DFT results

(001)-oriented SnTi3 surface (space group Cmcm), 4.7 Å slab by DFT (PBE) -> surface energy 1.51 J/m²
C4CrTi2W (space group R-3m) by r2SCAN meta-GGA (remark: doubtful: it includes the strain energy of another functional's geometry) -> energy of mixing from TiCrC2 and TiWC2 in the R-3m structure 8.348 meV/atom
(100)-oriented GeSi3Sn2 surface (space group Imm2), H-passivated thin film, t = 4.1 Å by DFT (PBE) -> electron affinity 3.33 eV
S2SeZr (space group Pm), 2D sheet, layer number N = 1 by r²SCAN+rVV10 (remark: doubtful: it includes the strain energy of another functional's geometry) -> energy of formation -1.36 eV per atom
WS3 (space group P4/ncc), sheet, 2 layers by DFT-LDA -> computed band gap 1.14 eV
MnNi (space group R-3m) by DFT (PBE) (remark: doubtful) -> density of states within about 0.2 eV of the Fermi level 1.644 states/eV per atom, mean Fermi velocity 2.812 10⁵ m/s
Cd5SeTe4 (space group R3m), (11-20) surface, 6.9 Å film by SevenNet-0 (machine-learned potential) -> surface energy 0.19 J/m²
InP by r2SCAN meta-GGA -> volume 25.7 Å³ per atom [experiment: volume 25.27 Å³/atom (diffraction)]
Mo3S8V (space group Imm2), W incorporated on the Mo sublattice (site 2 of 2), 1 of 6 replaced by DFT-LDA -> density of states within about 0.4 eV of the Fermi level 0.239 states/eV per atom
(100)-oriented ThCr2Si2-type As2LaPd2 surface, 8.5 Å slab by r²SCAN+SOC -> work function 3.88 eV
GaInSSe (space group R3m), 2D sheet, layer number N = 1 by PET-OMAD-S+D3(BJ) (machine-learned potential) -> cleavage energy 0.47 J/m²
MnP2S6Sn, 2D sheet by r2SCAN meta-GGA -> ionization potential 5.49 eV
Fe2MnNi7Pt2 (space group Pmm2), Cu incorporated on the Fe sublattice (next to 12 Ni), Cu doping level: 25% by DFT (PBE) -> lattice constant a 3.645 Å, lattice constant b 3.681 Å, lattice constant c 10.84 Å, mean distance from the doped site to its 12 nearest neighbours 2.536 Å, change in volume per atom -0.141 %
(110)-oriented HgMgS2 surface (space group P4/mmm), 16.3 Å slab by r2SCAN meta-GGA -> surface energy 0.33 J/m²
Mg2PdZn (space group P4/mmm) by DFT (PBEsol) -> energy of formation -0.41 eV per atom
AlSb (space group P3m1), Ti incorporated on the Al sublattice, 1 of 18 replaced by HSEsol -> computed gap between filled and empty levels 1.557 eV, net spin moment of the cell 1 μB, largest spin moment on one atom 0.919 μB
Hf3TiC2N2 (space group P4mm), (110) surface, 4.5 Å film by DFT (PBE) -> surface energy 1.61 J/m²
(11-20)-oriented CNTaTi surface (space group R3m), 7.7 Å slab by PET-MAD-S 1.6 (machine-learned potential) -> surface energy 3.36 J/m²
Pt7Si8Ti (space group Pm), neutral Ti on the Pt site (site 3 of 7), supercell size: 32 atoms, reference: pure elements by r2SCAN meta-GGA -> defect formation energy 0.37 eV
Ti2MnCo (space group P4/mmm) by DFT (PBEsol) -> volume 12.6 Å³ per atom
(11-20)-oriented CSiV2 surface (space group R-3m), 7.2 Å slab by PET-OMAD-S (machine-learned potential) -> surface energy 2.74 J/m²
SnSi3O8 (space group P2/m) by rigid-ion Morse (force field) -> volume 9.2 Å³ per atom
Co3PtSi4 (space group R3) by DFT (PBE) -> density of states within about 0.4 eV of the Fermi level 0.351 states/eV per atom
GeSi5Sn2 (space group Amm2) by r²SCAN+rVV10 (remark: doubtful: it includes the strain energy of another functional's geometry) -> energy of mixing from Ge3Si5 and Sn3Si5 in the Amm2 structure -16.18 meV/atom